First-principles data

Compound	Symmetry	Case	Theory	Remark	Result	lab value
ordered AlTe0.25Se0.25S0.5	No. 156	P substitutional on S (site 1 of 2), 1 in every 8 substituted	PBE+D3(BJ)	-	substitution energy 1.9 eV	-
copper(110)	No. 225	film thickness 10.1 Å	PBEsol	-	density of states within about 0.2 eV of the Fermi level 0.312 states/eV per atom	-
beta′-TiNi2Al	-	neutral Ni monovacancy, 32-atom supercell, referenced to the pure elements	PBEsol	-	formation energy 1.4 eV	-
tungsten(IV) telluride	No. 31	atomically thin sheet, 3-layer slab	r2SCAN+SOC	-	work function 4.4 eV	WTe2 (Pmn21): work function = 4.9 eV ((001) face, laser ARPES)
AlBN2	No. 156	-	LDA	doubtful: it includes the strain energy of another functional's geometry	formation energy -1.3 eV/atom	-
β-Ge3N4	P63/m	(0001) surface, 6.2 Å film	LDA	doubtful: it includes the strain energy of another functional's geometry	surface energy 2.2 J/m2	-
ordered In0.5Ga0.5As	No. 156	-	PET-OMat-S+D3(BJ) (machine-learned potential)	-	volume 26 Å³/atom	-
CdBeSeTe(11-20)	No. 156	film thickness 8.3 Å	PBE0@PBE	-	ionization potential 6.5 eV	-
CdBiS2Br(100)	No. 12	film thickness 13.2 Å	r²SCAN	doubtful: it includes the strain energy of another functional's geometry	surface energy 0.4 J/m2	-
Cs2Rb3KBr6	Cmmm	-	PBE	-	formation energy -1.8 eV/atom	-
LaY2ScO6	R3	neutral Sc-on-Y antisite (site 2 of 2), 40-atom cell, from the pure elements	MS2	doubtful: it includes the strain energy of another functional's geometry	formation energy 0.1 eV	-
MnFeCo(100)	No. 42	film thickness 6.8 Å	PBEsol	doubtful	magnetic moment 2.1 μB/atom	-
TiMoS4	No. 187	-	PBE+D3(BJ)	-	density of states within about 0.4 eV of the Fermi level 0.220 states/eV per atom	-
AgAlW2O8	No. 13	-	r²SCAN	-	mean distance from Al to its 6 nearest neighbours 1.927 Å	-
CdInGaSe4	No. 82	-	revPBE	-	elastic constant C33 41.40 GPa; elastic constant C44 19.94 GPa; highest zone-centre vibration of the computed cell 229.4 cm⁻¹; energy of mixing from CdIn2Se4 and CdGa2Se4 in the I-4 structure -1.330 meV/atom	-
BaCP2(10-10)	No. 166	film thickness 9.0 Å	LDA	doubtful: it includes the strain energy of another functional's geometry	surface energy 0.0 J/m2	-
TaNb2C3	P2/m	neutral Nb vacancy (site 3 of 3), 24-atom cell	PBE	-	density of states within about 0.4 eV of the Fermi level 0.311 states/eV per atom	-
ScAl5N6	P31m	-	PBE	-	electron effective mass 1.10 m_e	-
2H-copper(I) gallium oxide(10-10)	No. 194	film thickness 5.1 Å	B3LYP+D4	-	computed smallest direct gap 3.423 eV	CuGaO2 (Pna21): optical gap = 1.47 eV (at an unstated temperature, by diffuse reflectance, on a powder)
BiYO3(11-20)	No. 156	film thickness 7.5 Å	PBE	-	mean distance to the nearest neighbour 2.155 Å; distance between the film's outermost nuclei 6.700 Å; shortest distance between two atoms 2.086 Å	-
Ge3C	P3m1	Si substituting for Ge (site 6 of 6), 1 in 24	r²SCAN	doubtful: it includes the strain energy of another functional's geometry	substitution energy -0.2 eV	-
BiSb3Se2Te4	-	neutral Te monovacancy (site 1 of 4) in a sheet, 20 atoms/cell	PBE	-	height between the outermost atoms 7.095 Å; mean outward shift of the defect site's first shell of neighbours -0.080 Å; largest shift of a host atom 0.322 Å	-
cuprite (red copper oxide)	-	(111) slab, film thickness 4.9 Å	PBEsol	-	mean distance to the nearest neighbour 1.823 Å; distance between the film's outermost nuclei 3.923 Å; shortest distance between two atoms 1.803 Å	-
digallium trisulfide(110)	No. 44	film thickness 13.7 Å	HSE06	-	computed band gap 3.5 eV	bulk Ga2S3 (α): optical gap = 3.42 eV (77 K)
ordered MoS1.5Te0.25Se0.25	-	atomically thin sheet	PBEsol	-	electron effective mass 0.63 m_e	-
MoW2Al	No. 44	-	r2SCAN+rVV10	doubtful: it includes the strain energy of another functional's geometry	energy of mixing from Mo3Al and W3Al in the Immm structure 8.582 meV/atom	-
HFeSe2	Pnnm	-	PET-OMat-S (machine-learned potential)	-	lowest optical phonon at the zone centre (negative if imaginary) 134.4 cm⁻¹	-
Ti2PtAu	P4/mmm	(110) surface, 8.0 Å film	PBEsol	-	computed band gap 0.0 eV	-
ordered Cs0.5Rb0.5PbCl1.5I0.5Br	No. 25	-	PBEsol	-	density 4.343 g/cm³; mean distance to the nearest neighbour 3.038 Å; lattice constant a 5.563 Å; lattice constant b 6.091 Å; lattice constant c 11.58 Å; mean distance from Cs to its 10 nearest neighbours 4.011 Å	-
NiRu3Si8	No. 221	-	r²SCAN	doubtful: it includes the strain energy of another functional's geometry	formation energy -0.3 eV/atom	-
MgZn2Cd2O5	Cm	-	SevenNet-0 (machine-learned potential)	-	volume 14 Å³/atom	-
hexagonal diamond elemental silicon(0001)	No. 194	9.5-Å-thick slab passivated with hydrogen	HSE06@PBE	-	electron affinity 3.5 eV	-